DFT results

## SnBa (100) (Cmcm), 8.1 Å film
PBEsol results
remark: doubtful: it includes the strain energy of another functional's geometry
surface energy γ: 0.75 J m-2

## AuNa2 (101) (I4/mcm), 11.2 Å film
PBE results
remark: doubtful
density of states within about 0.2 eV of the Fermi energy: 0.331 states/eV per atom

## diamond cubic Si (Fd-3m), (111) surface, 9.4 Å film, hydrogen-capped
PBE results
E_vac − E_VBM: 4.81 eV

## ScTaO4 (Cmmm), (100) surface, 10.0 Å film
PET-OMAD-S (machine-learned potential) results
surface energy γ: 2.24 J m-2

## AlH3 (Pnnm), (010) surface, 11.0 Å film
LDA results
theoretical band gap E_g: 2.53 eV
lab value: bulk AlH3 (R-3c): optical gap = 3.72 eV (powder, UV-vis diffuse reflectance absorption edge)

## BiSnSbTe4, I atom occupying a Te lattice site (next to 3 Bi and 3 Sn) in a sheet, 1 in 16
PBE results
remark: doubtful
net spin magnetization integrated over the cell: 0.336 Bohr magnetons
maximum site-projected spin moment: 0.013 Bohr magnetons

## Sn4Ag2HfCa (P4/mmm)
LDA results
density of states within about 0.4 eV of the Fermi energy: 0.434 states/eV per atom

## AlGaP2 (Pmc2_1)
PBEsol results
length of lattice vector a: 3.850 Å
lattice parameter b: 6.660 Å
c lattice constant: 6.332 Å
theoretical density: 3.245 g/cc
mean distance to the closest neighbouring atom: 2.358 Å
minimum atomic pair distance r_min: 2.355 Å

## PdNi7Ge4Si4 (Pm), neutral Ge vacancy (next to 6 Ni and 2 Si), 32-atom cell
r2SCAN results
average nearest-neighbor outward relaxation at the defect site: 0.009 Å
largest host-atom relaxation distance: 0.126 Å

## hcp Ru (P63/mmc), (0001) surface, 10.7 Å film
r2SCAN results
remark: doubtful: it includes the strain energy of another functional's geometry
surface energy γ: 2.81 J m-2

## TiBa3O5 (I4/mcm)
LDA results
length of lattice vector a: 7.121 Å
c lattice constant: 11.72 Å

## C14 Al2Hf (10-10), 4.5 Å film
PBEsol results
remark: doubtful: it includes the strain energy of another functional's geometry
surface energy γ: 1.83 J m-2

## Ni3Pd2Pt3Si4 (Pm)
r2SCAN results
remark: doubtful: it includes the strain energy of another functional's geometry
heat of formation: -0.59 eV/atom

## lonsdaleite (C) (P6_3/mmc), neutral interstitial H atom, 72-atom cell
SCC-DFTB (tight binding) results
theoretical E_gap (HOMO-LUMO): 0.453 eV

## HfSeTe (P3m1), Bi atom occupying a Te lattice site (site 3 of 3), 16.7% Bi
PBE+D3(BJ) results
density of states within about 0.4 eV of the Fermi energy: 0.279 states/eV per atom

## AlGa2InO6 (Cm), neutral Ga-site vacancy (site 2 of 2), 30-atom cell
PBE results
net spin magnetization integrated over the cell: 3 Bohr magnetons
maximum site-projected spin moment: 0.661 Bohr magnetons

## HfSiO4 (110) (F-43m), 11.7 Å film
PBE results
E_vac − E_VBM: 5.50 eV

## 1T-TiSe2, ultrathin sheet, 2 layers
SCAN results
density of states within about 0.2 eV of the Fermi energy: 0.224 states/eV per atom

## In2GaAl3Sb2As4 (Cm)
PET-OMat-S (machine-learned potential) results
heat of formation: -0.27 eV/atom

## BiRbO2 (001) (C2/c), 5.0 Å film
SevenNet-0 (machine-learned potential) results
surface energy γ: 0.25 J m-2

## InS (R3m), sheet, 2 layers
LDA results
E_vac − E_VBM: 6.28 eV

## hcp Al (P63/mmc), (10-10) surface, 7.4 Å film
PBEsol results
work function: 4.26 eV
lab value: Al (phase not stated): work function = 4.28 eV (polycrystal or average over low-index faces)

## Bi2Sb2SeSTe4, ultrathin sheet
PBE0@PBE results
remark: doubtful
electron affinity χ: 4.51 eV

## Al2Zr5C3 (C2/m)
PBEsol results
length of lattice vector a: 5.718 Å
lattice parameter b: 3.301 Å
c lattice constant: 17.25 Å

## MgO
LAK results
remark: doubtful: it includes the strain energy of another functional's geometry
heat of formation: -3.02 eV/atom
lab value: formation enthalpy = -601.7 kJ/mol (298.15 K, coarse-grained)

## ZrGe2O6 (C222)
revPBE results
theoretical band gap E_g: 4.22 eV

## Sc2SeTeS, sheet
LAK results
remark: doubtful
electron affinity χ: 4.91 eV

## NiPdFe (Imm2)
PBEsol results
cell volume per atom: 12.2 Å³/atom

## TiNiGe2 (Pmn21), (100) surface, 5.8 Å film
r2SCAN results
density of states within about 0.2 eV of the Fermi energy: 0.742 states/eV per atom

## CoPtPd4Ni2 (R3m)
r2SCAN results
density of states within about 0.4 eV of the Fermi energy: 1.047 states/eV per atom
degree of spin polarisation around E_F: -46.79 %
maximum site-projected spin moment: 2.198 Bohr magnetons

## TiS (11-20) (P-6m2), 6.5 Å film
BLYP results
electron affinity χ: 3.59 eV

## SnGeSi4N8 (R3m), neutral N vacancy (next to 1 Ge and 3 Si), 28-atom cell, from the pure elements
WC results
remark: doubtful: it includes the strain energy of another functional's geometry
formation energy: 3.70 eV